Computed values

cubic Mg7TiH16 [Fm-3m, No. 225] by r²SCAN → E_f -0.22 eV per atom
Tl3Al7S12 [P21] by r²SCAN → E_hull 0.0 meV atom⁻¹, cohesive energy (E_coh) 4.20 eV per atom, crystal density 3.61 g/cc, energy of formation including the spin-orbit interaction -1.139 eV per atom
triclinic K2Ni2USe4 [P-1, No. 2] by r²SCAN → Ni NQCC (absolute value) 21.0 MHz, highest pure quadrupole resonance frequency of nickel 11.1 MHz
orthorhombic Ca2Zn5Ge [Cmcm, No. 63] by r²SCAN → imaginary part of the interband dielectric function at 0.5 eV 80, imaginary part of the interband dielectric function at 0.75 eV 58, imaginary part of the interband dielectric function at 1 eV 44, imaginary part of the interband dielectric function at 1.25 eV 27, imaginary part of the interband dielectric function at 1.5 eV 18, imaginary part of the interband dielectric function at 2 eV 16
orthoferrite SmFeO3 [Pnma] by r2SCAN+U → bulk modulus B 190 GPa [measured: bulk modulus 183 GPa (orthorhombic perovskite, powder, synchrotron XRD in diamond anvil cell)]
hexagonal ZrPd3Au3 [P63/m, No. 176] by r²SCAN → zirconium 4d occupation number per atom 3.0, barycentre of the filled part of the Zr 4d band referenced to the Fermi energy -3.45 eV, palladium 4d occupation number per atom 9.4, barycentre of the filled part of the Pd 4d band referenced to the Fermi energy -2.59 eV, gold 5d occupation number per atom 9.6, barycentre of the filled part of the Au 5d band referenced to the Fermi energy -5.06 eV
Mg3Zn3Ga8 [Immm] by r²SCAN → mean atomic volume 17.5 Å³ per atom
tetragonal HfZr2NbO [P4/mmm, No. 123] by r²SCAN → optical dielectric constant (real part, 633 nm) -4.7, imaginary part of the dielectric function at 633 nm 24
tetragonal Ag2BeSnSe4 [I-42m, No. 121] by HSE → theoretical E_g 0.73 eV
monoclinic TlRhBr6 [C2/m, No. 12] by r2SCAN+rVV10 shifted to the HSE06 gap → theoretical E_onset − E_g 0.13 eV, E_onset (direct absorption, α = 10/μm) 2.32 eV, direct absorption coefficient at 589 nm 0.00 per μm, ideal solar cell efficiency η (thickness L = 0.5 μm, direct absorption) 17.9 %
trigonal CsCaInBr6 [P312, No. 149] by r2SCAN+rVV10 shifted to the HSE06 gap → n_∞ 1.73, ε_∞ 2.99, refractive index at 589 nm 1.77, long-wavelength Δn 0.009, birefringence at a wavelength of 589 nm 0.013, Abbe value 26
tetragonal Er2Ti2O5S2 [I4/mmm, No. 139] by r²SCAN → Ti–O nearest-neighbor distance 1.80 angstrom, Er–O nearest-neighbor distance 2.41 angstrom, Er–S nearest-neighbor distance 2.79 angstrom
tetragonal VInSn4 [P4/mcc, No. 124], 119Sn nuclear gamma resonance (NGR) spectrum by r²SCAN → Sn isomer shift δ (vs. CaSnO3 or SnO2) 2.43 mm/s, QS(Sn) 1.61 mm/s, tin electric field gradient (V_zz) -18.0 ×10²¹ V/m², EFG asymmetry parameter η at the Sn site 0.71
rhombohedral Rb3Ce3PaTe8 [R-3m, No. 166] by HSE → theoretical E_g 2.12 eV
monoclinic RhPdAl4 [C2/m, No. 12] by r²SCAN → CIELAB lightness L* 76, CIELAB red-green coordinate a* 4, CIELAB b* -2, metric chroma C*_ab 4
Ba2InGaS5 [Cmc21] by r2SCAN+rVV10 → mean net atomic charge of Ba from Bader analysis 1.49 e, mean net atomic charge of In from Bader analysis 1.42 e, mean net atomic charge of Ga from Bader analysis 1.29 e, mean net atomic charge of S from Bader analysis -1.14 e
tetragonal AgRh2F11 [I4/mcm, No. 140] by r²SCAN → average atomic basin volume of silver from Bader analysis 17.6 Å3, average atomic basin volume of rhodium from Bader analysis 9.8 Å3, average atomic basin volume of fluorine from Bader analysis 13.8 Å3
tetragonal Pb2IBrF2 [P4mm, No. 99] by r2SCAN+rVV10 → electron DOS effective mass 0.39 m₀, effective DOS N_c (T = 300 K) 6e+18 cm^-3, energy separation between the two lowest conduction bands 1.62 eV, valence-band hole effective mass 1.1 m₀, m_h* (DOS) 1.2 m₀, effective density of states for holes at room temperature 3.1e+19 cm^-3
monoclinic Gd2Fe12P7 [Pm, No. 6] by r²SCAN (remark: metallic, and in good metals electrons carry most of the heat) → bulk modulus divided by modulus of rigidity 1.63, compressional wave velocity 5.52 km s⁻¹, sound velocity v_T (shear mode) 3.20 km s⁻¹, Debye velocity 3.56 km s⁻¹, Debye temperature (Θ_D) 451 K, minimum lattice thermal conductivity 1.2 W/mK
tetragonal CaCrNiP2 [I-4m2, No. 119] by r²SCAN → Curie point 751 K, mean-field critical temperature 1150 K, Curie–Weiss temperature 1150 K, spin-wave bandwidth 724 meV
tetragonal Au4Zn4Sn [I4/m, No. 87] by r²SCAN → E_f -0.08 eV per atom
monoclinic Co3Ni8 [C2/m, No. 12] by r²SCAN → electronic density of states at the Fermi level N(E_F) 0.84 per eV per atom
tetragonal ZrPdGa2 [P4/mmm, No. 123] by r²SCAN → Pd NQCC (absolute value) 8.35 MHz, highest pure quadrupole resonance frequency of palladium 2.51 MHz, gallium electric field gradient (V_zz) 7.72 ×10²¹ V/m², EFG asymmetry parameter η at the Ga site 0.32, Ga NQCC (absolute value) 31.9 MHz, highest pure quadrupole resonance frequency of gallium 16.2 MHz
NiZrS2 [Pnma] by r²SCAN → threshold photon energy ħω_ib for interband absorption 0.32 eV, α_s (opaque sample) 56 %, visible transmittance T_vis at a film thickness of 10 nm 39 %, hyperbolic window width 0.00 eV, interband ε_2 averaged over 800–2500 nm 20
orthorhombic ordered Rb0.2K0.8Br [Immm, No. 71] by r2SCAN+rVV10 → energy spacing of the two uppermost valence bands 0.00 eV
orthorhombic LaPt2Zn5 [Immm, No. 71] by r²SCAN → average atomic basin volume of lanthanum from Bader analysis 21.9 Å3, average atomic basin volume of platinum from Bader analysis 23.7 Å3, average atomic basin volume of zinc from Bader analysis 15.0 Å3
quadruple perovskite SrCu3Fe4O12 [Im-3, No. 204] by r2SCAN+U → shear modulus 96.9 GPa, tensile modulus 250 GPa, ν 0.29, crystal density 5.71 g/cc, bulk modulus (K) 198 GPa, A^U 0.02
monoclinic NiRh5In6 [P2/m, No. 10] by r²SCAN → theoretical E_g 0.00 eV
RbCaCl3 [I4/mcm] by r2SCAN+rVV10 → Ca NQCC (absolute value) 0.484 MHz, highest pure quadrupole resonance frequency of calcium 0.104 MHz
monoclinic Na3Mn2SbO6 [C2/m, No. 12] by r2SCAN+U shifted to the HSE06 gap → n_∞ 1.82, ε_∞ 3.31, refractive index at 589 nm 1.85, long-wavelength Δn 0.074, birefringence at a wavelength of 589 nm 0.084, E_onset (direct absorption, α = 1/μm) 3.89 eV
monoclinic Ac2MnSnS6 [P21/c, No. 14] by r²SCAN → average atomic basin volume of manganese from Bader analysis 11.2 Å3, average atomic basin volume of actinium from Bader analysis 24.0 Å3, average atomic basin volume of tin from Bader analysis 14.7 Å3, average atomic basin volume of sulfur from Bader analysis 27.3 Å3
monoclinic Mg8IrGa2 [C2/m, No. 12] by r²SCAN → shear modulus 31.2 GPa, tensile modulus 78.4 GPa, ν 0.26, crystal density 4.10 g/cc, bulk modulus (K) 53.1 GPa, A^U 0.98